Calculated properties

Compound & Symmetry & Case & Method & Remark & Highest-frequency Γ mode without LO–TO splitting [cm-1] & measured \\
\hline
Ga₅N₂As₃ & Imm2 & - & DFT-r2SCAN & without LO-TO splitting & 618 & - \\
Cs₂RbAsF₆ & Fm3̄m & - & DFT-PBEsol & without LO-TO splitting & 477 & - \\
SrCaSc₂N₂O₂ & Pm & - & MACE-MPA-0 (machine-learned potential) & without LO-TO splitting & 510 & - \\
RuBiSe & P21/c & - & DFT-PBEsol & without LO-TO splitting & 281 & - \\
Fe₂PtPd & P4/mmm & (001) in-plane biaxial strain of +0.8% & SevenNet-l3i5 (machine-learned potential) & without LO-TO splitting & 205 & - \\
inverse spinel Fe₃O₄ & - & [001] axis strained uniaxially by +1.5% & SevenNet-0 (machine-learned potential) & without LO-TO splitting & 558 & unstrained Fe3O4 (cubic spinel (above Verwey transition), Fd-3m): highest zone-centre phonon 670 cm⁻¹ (single crystal, 150 K, polarized Raman scattering) \\
Hf₃SnH & Pm3̄m & - & DFT-HSE06 & without LO-TO splitting & 848 & - \\
ordered BaIn₀.₅Al₁.₅ & Cm & - & DFT-PBEsol & without LO-TO splitting & 273 & - \\
Ta₃Cr & P4/mmm & under biaxial strain of +2% in the (100) plane, other dimensions fixed & PET-OMat-S (machine-learned potential) & without LO-TO splitting & 234 & - \\
ZnBiI & Cmcm & [001] axis strained uniaxially by +0.8% & r²SCAN+D3(BJ) & without LO-TO splitting & 192 & - \\
Pb2ZrNbO6 & R3m & - & DFT-HSE06 & doubtful: a missing or small moment may come from starting with too little spin, or none; without LO-TO splitting & 762 & - \\
Ta2Pd & P4/nmm & at 2 GPa & DFT-r2SCAN & without LO-TO splitting & 194 & - \\
TiSe₂ & P4₂/mnm & - & HISS & without LO-TO splitting & 342 & - \\
Hf₄AlSnC₂ & P6̄m2 & - & PET-OMAD-S (machine-learned potential) & without LO-TO splitting & 596 & - \\
MgIn₂Se₄ & I4̄2m & - & DFT-r2SCAN & without LO-TO splitting & 284 & - \\
VFe₂Si & Fm3̄m & at p = 7.5 GPa & DFT-r2SCAN & without LO-TO splitting & 380 & - \\